Crystal, Space group, Case, Theory, Remark, Mean atomic volume [Å³ per atom], lab value
Ga2AsCl, Pmn21, -, PBEsol, -, 21.0, -
Nb3Ag2S6Te, Amm2, -1.5% isotropic strain within the (001) plane, PBEsol, -, 18.5, -
InYSi2O7, C2, -, r2SCAN, -, 12.5, -
BaC8, Fddd, -, RPBE, -, 12.9, -
KScHf2O6, Pmm2, -, MACE-MPA-0 (machine-learned potential), -, 14.1, -
FeLiF4, I41/amd, under 5 GPa, PBE, not the ground state, 10.8, -
Mg2CaSb2, P-3m1, -, PBE+D3(BJ), -, 27.3, volume = 28.51 Å³/atom (diffraction)
NiCoSi4, C2/m, -, PET-OMat-S (machine-learned potential), -, 12.9, -
NbZrGe2, Immm, -, PET-MAD-S 1.6 (machine-learned potential), -, 18.0, -
AlH3, Pnnm, -, PBEsol, -, 9.6, "volume = 9.52 Å³/atom (293 K, diffraction)"
Zn2FeAs2O8, P21/c, -, PBE+U, -, 14.1, -
Ca2Mn2N, P4/mmm, -1% biaxial strain in the (001) plane, CHGNet 0.3.0 (machine-learned potential), -, 19.1, -